Computed values

Within PBEsol0, Al5P2As2Sb in I-4m2 (on the lattice of Ga5P2As2Sb) is found to have a calculated band gap of 2.2 eV.
Lu1 O7 Sc1 Si2 in C2 was studied in PW91, where its mean electron mass equals 2.33 m_e.
ordered AlSe0.5S0.5 in P-6m2 (+0.8% equibiaxial strain in (0001)) was studied in PBEsol0, where its calculated smallest direct gap equals 3.788 eV.
Ti in P6/mmm (+3% equibiaxial strain in (10-10)) was studied in MEAM (force field), where its energy relative to the unstrained cell equals 15.59 meV/atom and its mean in-plane stress, positive in tension equals 4.850 GPa.
SrZr3O6 in R32 was studied in MACE-MPA-0 (machine-learned potential), where its energy of formation equals -3.1 eV/atom.
Mn1 Te1 in I-4m2 was studied in MACE-MPA-0 (machine-learned potential) (remark: doubtful), where its volume equals 33 Å³/atom. Experiment gives Mn1 Te1 (P63/mmc) a volume of 26.62 Å³/atom (diffraction).
Within optB88-vdW, Br1 Mn2 P1 in P3m1 is found to have a density of states at the Fermi level of 0.517 states/eV per atom, a mean Fermi velocity of 1.792 10⁵ m/s, a spin polarisation near the Fermi level of -41.13 % and a largest spin moment on one atom of 3.609 μB.
HfAl in P-6m2 (+2% uniaxial strain along [1-100], other dimensions held) was studied in MS2, where its calculated band gap equals 0.0 eV.
Within GGA-PBE, SrAl2TiO6 in P-3m1 is found to have an energy of formation of -2.8 eV/atom.
A sheet of WSeTe (+1.6% biaxial strain in its plane) was studied in Stillinger-Weber (force field), where its energy relative to the unstrained cell equals 6.606 meV/atom and its mean in-plane stress, positive in tension equals 1.900 N/m.
Within r²SCAN, L12 MnZn3 in Pm-3m (no spin) (remark: doubtful) is found to have a density of states within about 0.4 eV of the Fermi level of 0.828 states/eV per atom.
O3 Pb1 Zr1 in Amm2 (-0.75% uniaxial deformation along [010]) was studied in GGA-PBEsol, where its energy relative to the unstrained cell equals 0.501 meV/atom and its uniaxial stress, positive in tension equals -1.349 GPa.
Within r2SCAN+D3(BJ), ordered GaTe0.5Se0.5 in P3m1 (+1.6% equibiaxial strain in (0001)) is found to have an energy relative to the unstrained cell of 4.130 meV/atom and a mean in-plane stress, positive in tension of 1.602 GPa.
B1 Sb1 in P6_3/mmc was studied in LDA (remark: without LO-TO splitting), where its top optical phonon equals 732 cm-1.
Nb1 O4 V1 in Cmmm (+2.4% uniaxial deformation along [100]) was studied in GGA-PBEsol, where its net moment equals 0.3 μB/atom.
Within LDA, ordered In0.25Ga0.75S in P3m1 is found to have a hole mass (harmonic mean over directions) of 0.326 m_e, a shear modulus (Hill average) of 22.02 GPa, a Young's modulus (Hill average) of 55.26 GPa, an elastic constant C11 of 111.9 GPa and an elastic constant C12 of 31.63 GPa.
In1 Te1 in Pnnm was studied in PET-MAD-S 1.6 (machine-learned potential) (remark: doubtful: it relaxed to a cell whose proportions differ from the given one's by over 8%; without LO-TO splitting), where its top optical phonon equals 198 cm-1.
Within rigid-ion Morse (force field), Mg6ZnO7 in R-3m (-1.2% biaxial strain in the (0001) plane) is found to have a volume of 9 Å³/atom.
Within GGA-PBE, MgZnSe2 in P-4m2 (+1% biaxial strain in the (100) plane) (remark: without LO-TO splitting) is found to have a top optical phonon of 290 cm-1.
Within HSE06@PBE, AlN in P-6m2 is found to have a calculated band gap of 1.2 eV. Experiment gives AlN (phase not stated) a band gap of 6.0 eV (gate dielectric).
ordered Ca0.5Sr0.5TiO3 in Amm2 (-3% (001) biaxial strain, out-of-plane dimension fixed) was studied in r²SCAN, where its mean electron mass equals 0.59 m_e.
Co6 Ge6 Ti1 in P6/mmm (+2% equibiaxial strain in (11-20)) was studied in MACE-MPA-0 (machine-learned potential), where its energy relative to the unstrained cell equals 10.96 meV/atom and its mean in-plane stress, positive in tension equals 6.458 GPa.
Within HSE06, Bi1 Cr2 O6 Tl1 in Pmm2 is found to have a calculated band gap of 0.0 eV.
trigonal Te in P3121 was studied in PBE+D3+SOC, where its volume equals 34 Å³/atom. In the lab, it shows a volume of 33.99 Å³/atom (diffraction).
Ag1 As1 Ca1 in P-62m (+1.6% equibiaxial strain in (0001)) was studied in PBE+D3(BJ) (remark: without LO-TO splitting), where its top optical phonon equals 236 cm-1.
Within SevenNet-0 (machine-learned potential), ordered Ge0.5Si2Sn0.5C2 in P3m1 is found to have an energy of formation of 0.2 eV/atom.
MnCdGa4 in I4/mcm was studied in GGA-PBE, where its net moment equals 0.5 μB/atom.
An isolated sheet of Pt2 S2 Se1 Sn1 Te3 (uniaxial strain ε_xx = -1.2%, x ∥ shortest lattice vector) was studied in r²SCAN, where its transverse strain in the plane equals 0.289 %.
Within MS2, w-InN is found to have a volume of 16 Å³/atom. As measured, it has a volume of 15.39 Å³/atom (diffraction).
Within MEAM (force field), Co2 Pd1 in P-3m1 (-0.75% uniaxial deformation along [0001]) is found to have an energy relative to the unstrained cell of 0.671 meV/atom and a uniaxial stress, positive in tension of -2.282 GPa.
Ta2Nb4C3 in C2/m (C2/m order with 44% unlike pairs) was studied in WC, where its density of states within about 0.2 eV of the Fermi level equals 0.332 states/eV per atom.
SnGe3 in P-4m2 was studied in LDA, where its lowest optical phonon at the zone centre (negative if imaginary) equals 64.55 cm⁻¹.